First-principles data

crystal; symmetry; case; method; remark; theoretical bandgap [eV]; expt.
wurtzite indium arsenide(10-10); P6_3mc; 7.5 Å thick; DFT (PBE); -; 0.78; InAs (wurtzite, P63mc): band gap 0.48 eV (nanostructure, 10 K, polarized photocurrent spectroscopy)
boron nitride; -; (110) thin film, approximately 9 Å thick; HSE06@PBE; -; 3.78; -
SrPb2MgNb2O9; P-3m1; -; HSEsol; -; 4.12; -
PbSnO2; P2_1/m; -; rev-vdW-DF2; -; 0.64; -
HgCd2S2Se(11-20); P3m1; 6.3 Å thick; PBE+D4; -; 1.37; -
LiCuS; P42/mmc; -; HSE06+D4; -; 1.82; LiCuS (phase not stated): optical gap 2.0 eV (indirect transition assumed, sputtered film, optical transmission and reflection)
InGa3Sb2As2; Amm2; -; DFT (PBE); -; 0.00; -
SnPtSe2S2; -; nanosheet; HSE06 hybrid DFT; -; 2.10; -
TiSiC2(11-20); R3m; 4.8 Å thick; DFT-LDA; doubtful: the gap is so narrow that the bands may be crossed or inverted; 0.06; -
HfO2; P42/nmc; -; PBE+rVV10L; -; 4.53; HfO2 (monoclinic, P21/c): band gap 5.7 eV
Pd2GeSi; Pmc2_1; -; DFT (PBEsol); -; 0.00; -
wurtzite zinc sulphide(10-10); -; 6.6 Å thick; HSE06@PBE; -; 3.58; bulk ZnS (2H, P63mc): band gap 3.91 eV (2 K, gap at Gamma)